formula, symmetry, case, experiment, functional, remark, calculated E_g^dir [eV]
cubic Mg2OsH6, Fm-3m, -1.5% biaxial strain in the (111) plane, -, HSE06@PBE, -, 4.647
Sn2S3Se, P3m1, +2.25% shear strain between [11-20] and [1-100], -, revPBE+D3(BJ), -, 1.091
2H-WSe2, -, -, smallest direct gap 1.73 eV (2H), DFT (LDA), -, 1.503
trigonal Ge2SiC3, P3m1, -, -, DFT-r2SCAN, -, 2.482
alpha-SnO, P4/nmm, -, smallest direct gap 2.5 eV, r2SCAN+D3(BJ), doubtful: the gap is so narrow that the bands may be crossed or inverted, 2.153
Pb3Ti2SnO9, P4/mmm, -, -, PBE0, -, 3.650
orthorhombic Sr3SnZr2O9, Cmmm, at 12 GPa, -, DFT-PBEsol, -, 4.222
zinc-blende GaN, F-43m, +1.5% uniaxial strain along [001], "unstrained GaN (zinc-blende, F-43m): band gap 3.27 eV (approximate value)", GW (G0W0@PBE), -, 2.340
W4SSe7, Pm, +2.4% shear strain between [010] and [001], -, HSE06@PBE, -, 1.547
hexagonal BiTeCl, P63mc, +1.6% biaxial strain in the (0001) plane, "unstrained BiTeCl (polar hexagonal layered, P63mc): band gap 0.7 eV (optical spectroscopy)", GW (G0W0@LDA), -, 1.586
cubic HfSiO4, F-43m, -1.2% uniaxial strain along [111], -, HSE06@PBE, -, 6.407
CuGaW2O8, P2, -1% uniaxial strain along [100], -, AM05, -, 0.568
Mg2AsCl, P3m1, -1.2% biaxial strain in the (0001) plane, -, GW (G0W0@LDA), -, 1.870
orthorhombic W2MoO9, Cmmm, +1% biaxial strain in the (010) plane, -, DFT-PBEsol, -, 0.937
orthorhombic LuSBr, Pmmn, -, -, HSE03, -, 3.634
tetragonal PbF4, I4/mmm, at 8 GPa, -, HSEsol, -, 3.841